First-principles data

At the TASK level, Cs3Au2I (space group Immm) (-3% uniaxial strain along [001]) shows a calculated E_gap of 4.9 eV.

At the HSE level, Al2SiS (space group I-42d, #122) (uniaxially strained by -2% along [100]) shows a calculated E_gap of 1.7 eV.

At the HSE12s level, Ca2Rh3As (space group R-3m) (+0.5% biaxial strain in the (0001) plane) shows a calculated E_gap of 0.0 eV.

At the sX-LDA level, ZrAgGa2 (space group P4/mmm) (-1.5% biaxial strain in the (001) plane) shows a calculated E_gap of 0.0 eV.

According to HSEsol, In2Ga2PAs3 (space group R3m, #160) (under 2 GPa pressure) has a calculated E_gap of 0.6 eV.

At the HSE level, CaZnW2O8 (space group I-4) shows a calculated E_gap of 4.3 eV.

According to DD-RSH-CAM, RbNaTeCl6 (space group P312, #149) has a calculated E_gap of 5.5 eV.

According to HSE, the zinc vanadium oxide ZnV2O6 (space group C2, #5) (+1.5% equibiaxial strain in (100), other strain components zero) has a calculated E_gap of 4.1 eV. In experiments on unstrained ZnV2O6 (C2/m), the band gap is 2.09 eV (powder, diffuse reflectance).

According to HSE, the scandium thallium sulfide ScTlS2 (space group R-3m, #166) has a calculated E_gap of 1.3 eV. When ScTlS2 (P63/mmc) is measured, the band gap is 1.51 eV (optical).

At the HISS level, NbWRu6Si4 (space group I4/mmm) (+1% uniaxial strain along [001], other dimensions held) shows a calculated E_gap of 0.0 eV.

At the mTASK level, the Ti-Au-In compound TiAuIn (space group F-43m, #216) (+3% equibiaxial strain in (001), other strain components zero) shows a calculated E_gap of 0.6 eV.

At the GGA-PBEsol level, AuIrS2 (space group R-3m) (-2% uniaxial strain along [0001]) shows a calculated E_gap of 1.0 eV.

According to GW (G0W0 from r2SCAN), the indium gallium aluminum phosphide InGaAl4P6 (space group P3m1, #156) has a calculated E_gap of 2.1 eV.

At the LDA (VWN) level, the Ir-Au-In compound IrAuIn2 (space group Pmmm, #47) shows a calculated E_gap of 0.0 eV.

According to GW (G0W0 from PBEsol), SrZrTeO6 (space group P312, #149) has a calculated E_gap of 4.9 eV.

At the r²SCAN level, the potassium sodium cadmium telluride KNaCdTe2 (space group I-4m2, #119) shows a calculated E_gap of 1.5 eV.